Calculations on L10 NiPt (+1.2% biaxial strain in the (100) plane) with DFT-PBEsol yield a density of states within about 0.2 eV of the Fermi level of 1.552 states/eV per atom, a mean Fermi velocity of 3.096 10⁵ m/s, a spin polarisation near the Fermi level of -45.49 %, a largest spin moment on one atom of 0.687 μB, an energy relative to the unstrained cell of 4.746 meV/atom and a mean in-plane stress, positive in tension of 4.855 GPa. Measurements on unstrained Ni0.5Pt0.5 (alloy, Fm-3m) find an ordered moment of 0.28 μB (for Ni, magnetic diffuse neutron scattering).
Calculations on KLiCrO4 (I-4) (+2% biaxial strain in the (001) plane, other dimensions held) with DFT (r2SCAN) (remark: doubtful) yield a hole mass (harmonic mean over directions) of 6.188 m_e.
With r2SCAN+D3(BJ), we obtain for CaAu2GeS2Se2 (C2) (-1.2% biaxial strain in the (100) plane) a mean electron mass of 0.30 m_e.
With optB88-vdW, we obtain for C₁₀H₈N₂O₂Se (P1̄, #2) a calculated band gap of 1.70 eV.
Calculations on Zr₂Ti₂Si₃GeTe₄ (Cc, #9) with DFT-PBEsol yield a density of 6.581 g/cm³, a mean distance to the nearest neighbour of 2.700 Å, a lattice constant a of 17.86 Å, a lattice constant b of 7.312 Å, a lattice constant c of 7.309 Å and a β of the conventional cell of 90.03 °.
Calculations on Y₂Zr₂Se₃S₃ (Pm, #6) with MACE-MPA-0 (machine-learned potential) yield a volume of 25.8 Å³/atom.
Calculations on Sc₂CoGa (P4/mmm, #123) with MACE-MPA-0 (machine-learned potential) (remark: without LO-TO splitting) yield a top optical phonon of 218 cm-1.
Calculations on In₃GaTe₂Se₂ (R3m, #160) (-2.4% biaxial strain in the (0001) plane) with r2SCAN+D3(BJ) yield a volume of 30.3 Å³/atom.
Calculations on CoPb8 (P-62m) with vdW-DF3-opt2 yield a density of states within about 0.2 eV of the Fermi level of 0.571 states/eV per atom.
With DFT (r2SCAN), we obtain for Pt3Ni (P4/mmm) (+1.6% uniaxial strain along [001]) a density of states within about 0.2 eV of the Fermi level of 0.816 states/eV per atom, a mean Fermi velocity of 4.921 10⁵ m/s, a spin polarisation near the Fermi level of -30.94 %, a largest spin moment on one atom of 1.070 μB, an energy relative to the unstrained cell of 2.177 meV/atom and a uniaxial stress, positive in tension of 3.048 GPa.
With mBJ, we obtain for KAg₃CdC₆N₆ (P312, #149) (+1.5% biaxial strain in the (0001) plane, other dimensions held) a calculated band gap of 3.26 eV.
With r2SCAN+D3(BJ), we obtain for Hf2ZrNbS8 (P3m1) (-0.8% uniaxial strain along [1-100]) a calculated band gap of 0.00 eV.
With DFT (r2SCAN), we obtain for Ag₁₂Sn₂BiSb (I4/mmm, #139) a density of states within about 0.4 eV of the Fermi level of 0.275 states/eV per atom.
With MACE-MPA-0 (machine-learned potential), we obtain for Cd₈SeTe₇ (Pmm2, #25) a lowest optical phonon at the zone centre (negative if imaginary) of 25.67 cm⁻¹.
Calculations on MnTeO₃ (P2₁/c, #14) with DFT-PBEsol (remark: not the ground state; doubtful) yield a mean electron mass of 2.03 m_e.
With DFT (r2SCAN), we obtain for NbMn₄Co (F4̄3m, #216) (remark: doubtful; without LO-TO splitting) a top optical phonon of 436 cm-1.